AsFe2 [P4/nmm] by r2SCAN+D4 -> shear modulus (isotropic average) 32.6 GPa, aggregate Young's modulus 89.1 GPa, polycrystalline Poisson's ratio ν 0.365, elastic stiffness coefficient c11 148 GPa, elastic stiffness coefficient c12 76.7 GPa, elastic stiffness coefficient c13 87.2 GPa
KEuSiS4 [P21] by vdW-DF2 -> V/N 27.2 A^3/atom [measured: volume 24.64 Å³/atom (170 K, diffraction)]
AlB2-type B2Nb by revPBE+D3 -> V/N 8.9 A^3/atom
rock-salt NV by revTPSS -> longitudinal wave velocity vl 8.94 km/s, S-wave velocity VS 4.96 km/s, Debye temperature 794 K [measured: Debye temperature 527 K (NaCl type, 298 K, diffraction, X-ray Debye-Waller factors)]
kieserite-type FeSO4·H2O by vdW-DF-cx -> elastic stiffness coefficient c33 69.2 GPa, elastic stiffness coefficient c44 25.8 GPa, elastic stiffness coefficient c66 26.1 GPa
defect chalcopyrite In2Te4Zn by r2SCAN+rVV10 -> V/N 33.4 A^3/atom
CaO6Ta2 [Pnma] by PBE0 -> high-frequency relative permittivity 4.22
diamond cubic Si by hybrid DFT (HSE06) -> bulk modulus 98 GPa [measured: bulk modulus 99 GPa (diamond)]
NiPS3 [C2/m] by revPBE+D3 (remark: D3 may have made this false) -> lattice constant a 5.722 angstrom, b 9.920 angstrom, c 6.249 angstrom, lattice angle β 107.20 degrees [measured: a = 5.81 Å (on the paper's own axes)]
gamma-Ni31Si12 by vdW-DF2 -> formation energy from the elements -0.27 eV/atom [measured: formation enthalpy -1850 kJ/mol]
millerite (NiS) [R3m] by DFT-LDA -> V/N 12.8 A^3/atom [measured: volume 14.02 Å³/atom (diffraction)]
Cr2O3 [R-3c] by PBE+U -> lattice constant a 5.025 angstrom, c 13.749 angstrom [measured: a = 4.959, c = 13.593 Å (powder XRD)]
wurtzite BeO [P63mc], using the r²SCAN-relaxed structure by r2SCAN0 -> calculated Eg^dir 10.89 eV [measured: band gap 10.6 eV]
rock-salt AsYb by PBE+D3 -> Yb spin moment 0.00 μ_B [measured: ordered moment 0.82 μB (for Yb)]
demicheleite-(I) (BiIS) [Pnma], lattice parameters and atomic positions from r2SCAN+rVV10 by HSE06 with spin-orbit coupling -> calculated E_gap 1.67 eV [measured: band gap 1.59 eV]
zircon-type O4PTb by r2SCAN+D4 -> low-frequency dielectric constant 8.3 [measured: static permittivity 8.5 (ceramic, microwave frequency)]
GaPd2Zr [Fm-3m] by DFT (PBEsol) -> lattice constant a 6.369 angstrom [measured: a = 6.375 Å (polycrystal, powder XRD)]
MgZn2-type Al2Hf by optB86b-vdW -> lattice constant a 5.230 angstrom, c 8.663 angstrom [measured: a = 5.23, c = 8.651 Å (Zn2Mg type)]
CdI2-type VCl2 [P-3m1] by hybrid DFT (HSE06) -> calculated Eg^dir 4.35 eV
T′-CuNd2O4 by DFT-LDA -> V/N 13.0 A^3/atom [measured: volume 13.53 Å³/atom (diffraction)]
Mo4O15Y2 [P21/c] by PBE0 -> calculated Eg^dir 5.80 eV
Magnéli phase O9V5 [P-1] by DFT (PBEsol) -> calculated E_gap 0.00 eV [measured: band gap 0.2 eV]
alpha-NbO2 by B3LYP -> low-frequency dielectric constant 24.4 [measured: static permittivity 28 (low-temperature phase (distorted rutile), in the basal plane, 298 K, IR reflectance oscillator fit)]
Eu2W3O12 [C2/c] by DFT (PBE) -> lattice constant a 7.809 angstrom, b 11.651 angstrom, c 11.643 angstrom, lattice angle β 109.83 degrees
fcc Rh by PET-MAD, Reuss's bound at 300 K, on a structure that the potential relaxed and DFT didn't -> bulk modulus 231 GPa [measured: bulk modulus 270.4 GPa (298 K, isothermal)]
spinel LiO4Ti2 by RPBE -> Ti spin moment 0.00 μ_B
Pb3BiV3O12 [Cc] by DFT (r2SCAN) -> formation energy from the elements -2.10 eV/atom
Ce3Ga3Ge2O10S3 [P-62c] by HSEsol -> Ce spin moment 0.94 μ_B
BiISe [Pnma] by rVV10 -> formation energy from the elements -0.41 eV/atom [measured: formation enthalpy -102.4 kJ/mol (powder, 298 K, EMF with an ionic-liquid electrolyte)]
LiCrGe2O6 [P21/c] by rVV10 -> lattice constant a 9.692 angstrom, b 8.799 angstrom, c 5.392 angstrom, lattice angle β 103.15 degrees [measured: a = 9.792, b = 8.715, c = 5.335 Å (monoclinic pyroxene, low-temperature, 2 K, neutron powder diffraction, on the paper's own axes)]
cubic Laves phase Co2Hf by rVV10 -> lattice constant a 6.893 angstrom [measured: a = 6.896 Å (C15, 298 K)]
Cs2PdSe8 [I41/acd] by DFT-LDA -> lattice constant a 14.578 angstrom, c 12.454 angstrom